Q: What does LDA give for the (010) surface plane of orthorhombic MoAl₂ intermetallic (Cmmm) (6.1 Å film) (remark: doubtful: it includes the strain energy of another functional's geometry)?
A: The surface energy is 2.18 J/m2.

Q: What does PBE+D3(BJ) give for the wurtzite BP(101̄0) surface (P6₃mc) (11.0 Å film) (remark: doubtful: it includes the strain energy of another functional's geometry)?
A: The surface energy is 1.92 J/m2.

Q: What does GFN1-xTB (tight binding) give for B substituting for C in SiC (I4/mmm) (under +2% of biaxial strain in the (001) plane, 1 in 16)?
A: The density of states within about 0.4 eV of the Fermi energy is 0.128 states/eV per atom.

Q: What does LDA give for the hexagonal scandium ruthenium germanide ScRuGe(101̄0) surface (P6̄2m) (17.8 Å film)?
A: The electron work function is 4.18 eV.

Q: What does r2SCAN give for a neutral N vacancy in AlN (R-3m) (under +0.8% of biaxial strain in the (111) plane, 32-atom cell)?
A: The cell spin magnetic moment is 1 μ_B and the maximum local spin moment is 0.034 μ_B.

Task: estimate the PBEsol result for the orthorhombic titanium boride TiB(001) surface (Pnma) (6.8 Å film).
Answer: electron work function 3.70 eV

Q: What does MACE-MPA-0 (machine-learned potential) give for the (100) surface of LiGaO2 (Pna21) (10.8 Å film)?
A: The surface energy is 1.21 J/m2.

Task: estimate the PBEsol result for the monoclinic ruthenium arsenide RuAs₄(010) surface (P2₁/c) (10.2 Å film) (remark: doubtful: it includes the strain energy of another functional's geometry).
Answer: surface energy 1.36 J/m2

Q: What does r2SCAN+rVV10 give for the (010) surface of Sc2S3 (C2/m) (16.4 Å film)?
A: The ionisation energy is 5.70 eV.

Q: What does PBE+D3(BJ) give for a sheet of γ-InSe (R3m) (2 layers)?
A: The electron affinity (EA) is 4.60 eV.
Measurements on InSe (layered, R3m) find an electron affinity of 4.45 eV (few layers).

Task: estimate the PBEsol result for the hexagonal tantalum vanadium nitride TaVN₂(112̄0) surface (P6̄m2) (4.3 Å film).
Answer: surface energy 3.35 J/m2

Task: estimate the PBEsol result for the F_O defect in rhombohedral Ga₂CO (R3m) (1 in 7).
Answer: density of states within about 0.4 eV of the Fermi energy 0.106 states/eV per atom